DFT results

When ZnCdGeSiO6 in R3 (+3% uniaxial strain along [0001]) is calculated with PET-OMat-S (machine-learned potential), the volume is 11.0 Å³/atom.
Experiment gives LiSb3O8 (P21/c) at ambient pressure a volume of 11.20 Å³/atom (diffraction). When LiSb₃O₈ in P2₁/c, #14 (under 6 GPa) is calculated with PET-OMat-S (machine-learned potential), the volume is 11.3 Å³/atom.
We ran rev-vdW-DF2 on Pb₄C₃Ge in Amm2, #38 and found that its volume is 23.3 Å³/atom.
When GeSnSSe in Amm2, #38 (under 6 GPa) is calculated with r2SCAN, the volume is 21.0 Å³/atom.
When TiCu (P4/mmm) is measured, the volume is 14.08 Å³/atom (diffraction). When TiCu in R3̄m, #166 is calculated with PBE, the volume is 14.6 Å³/atom.
When AlB4N3P2 in Cm is calculated with rev-vdW-DF2, the volume is 12.5 Å³/atom.
We ran PET-OMAD-S (machine-learned potential) on ZrTaNbN₃ in Imm2, #44 (+2.4% (001) biaxial strain) and found that its volume is 11.2 Å³/atom.
We ran PET-OMat-S (machine-learned potential) on Fe₂CoNi in P2/m, #10 (uniaxially strained by -2% along [010]) and found that its volume is 11.3 Å³/atom.
We ran PBEsol on CdHgS₂ in P3m1, #156 and found that its volume is 25.1 Å³/atom.
We ran PBE on PtCu₄Al₂ in R3m, #160 and found that its volume is 13.6 Å³/atom.
We ran vdW-DF on HfZrO₄ in Pc, #7 and found that its volume is 11.8 Å³/atom.
Measurements on ZrN (Fm-3m) find a volume of 11.99 Å³/atom (diffraction). When ZrN in P6₃/mmc, #194 is calculated with LAK, the volume is 12.9 Å³/atom.
When ReWSe₄ in P6̄m2, #187 is calculated with PBE+D3(BJ), the volume is 19.6 Å³/atom.
Measurements on unstrained Ge2N2O (Cmc21) find a volume of 13.68 Å³/atom (diffraction). When Ge2N2O in Cmc21 (-1.6% biaxial strain in the (001) plane) is calculated with PBE, the volume is 14.0 Å³/atom.
Experiment gives TiO2 (P42/mnm) a volume of 10.40 Å³/atom (diffraction). When fluorite TiO₂ in Fm3̄m, #225 is calculated with MACE-MPA-0 (machine-learned potential), the volume is 9.4 Å³/atom.
When WMoO₆ in P4/mmm, #123 is calculated with PBE, the volume is 13.9 Å³/atom.
When GeYSbS4 in I-4m2 (at 3 GPa) is calculated with PBEsol, the volume is 21.6 Å³/atom.
Experiment gives unstrained Al2Cu (I4/mcm) a volume of 14.96 Å³/atom (diffraction). We ran PBEsol on θ-Al₂Cu in I4/mcm, #140 (+2% (001) biaxial strain) and found that its volume is 14.9 Å³/atom.
When Ba₃WS₆ in Fm3̄m, #225 is calculated with PET-OMAD-S (machine-learned potential), the volume is 28.3 Å³/atom.
When In₂SeS in R3m, #160 is calculated with LDA, the volume is 26.4 Å³/atom.
When Pb3HfTi2O9 in Cmmm (at 6 GPa) is calculated with r2SCAN, the volume is 12.5 Å³/atom.
When HfRh3 (Pm-3m) is measured, the volume is 14.96 Å³/atom (diffraction). When Cu3Au-type HfRh₃ is calculated with SevenNet-l3i5 (machine-learned potential), the volume is 15.4 Å³/atom.
We ran PBEsol on NbMo₂N₃ in P6₃/mmc, #194 and found that its volume is 10.0 Å³/atom.
In experiments on unstrained FeN (F-43m), the volume is 9.99 Å³/atom (diffraction). We ran PET-OMat-S (machine-learned potential) on zinc-blende FeN in F-43m (+0.8% uniaxial strain along [110]) and found that its volume is 9.4 Å³/atom.